At the r2SCAN level, the (0001) Co₃Ga₂Al₂ surface (R3̄m) (12.8 Å film) shows a work function of 4.91 eV.

According to BEEF-vdW, the (1 1 0) ZrAg₂In surface (Fm3̄m) (4.7 Å film) has a density of electronic states g(E) within roughly 0.2 eV on either side of the Fermi level of 0.837 states/eV per atom.

At the PBEsol+D3(BJ) level, Au substituting for Cu (site 4 of 4) in Ag2Cu2Al (P3m1) (25% Au) shows a density of electronic states g(E) within roughly 0.4 eV on either side of the Fermi level of 0.294 states/eV per atom.

At the r2SCAN level, YAgSSe (R3̄m) shows a cell parameter a of 4.401 Å, a length of lattice vector c of 33.41 Å, a ρ_calc of 5.473 g/cc, a ⟨dNN⟩ of 2.698 Å and a min. internuclear distance of 2.668 Å.

According to PBEsol, SrCaPdGa (Amm2) has an E_f of -0.55 eV/atom.

According to r2SCAN, C incorporated on the N sublattice (C_N) (next to 1 Ge and 3 Sc) in Sc₆ZnGeN₈ (P4̄2m) (1 in 16) (remark: doubtful) has a calculated widest band gap in the vicinity of the Fermi level of 1.010 eV.

According to HSE12, a slab cut parallel to the (010) plane of Ca₂PbSnO₆ (about 12 Å thick (on the ordered crystal's own axes)) has a calculated bandgap energy of 2.65 eV.

According to PBEsol, Si4GeCSn2 (Pm) has a density of electronic states g(E) within roughly 0.4 eV on either side of the Fermi level of 0.170 states/eV per atom.

At the PBEsol level, the (1 0 0) Na₂SrCoO₄ surface (I4̄) (14.2 Å film) shows a magnetization M of 0.38 μB/atom.

At the TM level, a neutral Ag vacancy in Mg6RhAg (I4/mmm) (72-atom cell) shows a density of electronic states g(E) within roughly 0.4 eV on either side of the Fermi level of 0.356 states/eV per atom.

At the HSE06 level, a neutral Zn-on-Sr antisite (Zn_Sr) in BaSrZnWO₆ (F4̄3m) (40-atom cell, from the pure elements) (remark: doubtful: it includes the strain energy of another functional's geometry) shows a formation enthalpy of 7.11 eV.

Experimentally, UO3 (P-3m1) has a band gap of 2.26 eV (film, UV-vis spectroscopy). At the HSE06 level, the (101̄0) alpha-uranium trioxide surface (P3̄m1) (13.0 Å film) shows a calculated bandgap energy of 3.07 eV.

At the HSE06 level, a neutral vacant Ta site (Vac_Ta) (site 1 of 2) in Ta₂MoSe₄Te₂ (P3m1) (36-atom cell) (remark: doubtful: the cells may differ in a second way, such as a distortion that only some of them made, so their differences needn't come from the stated change) shows a density of electronic states g(E) within roughly 0.4 eV on either side of the Fermi level of 0.408 states/eV per atom.

According to HSE06, the (0 0 1) YMoN₃ surface (C2/c) (5.8 Å film) has an EA of 3.40 eV.

According to evGW@r²SCAN, a neutral vacant Se site (Vac_Se) (site 1 of 4) in Cd₃ZnSe₄ (Pm) (32-atom cell) has a calculated widest band gap in the vicinity of the Fermi level of 2.564 eV and a calculated gap between the highest occupied and lowest unoccupied levels of 2.564 eV.

At the PBEsol level, the (110) surface of Co2P2O7 (C2/m) (15.0 Å film) (remark: doubtful: the cell isn't fully relaxed) shows a maximum local spin moment of 2.586 Bohr magnetons.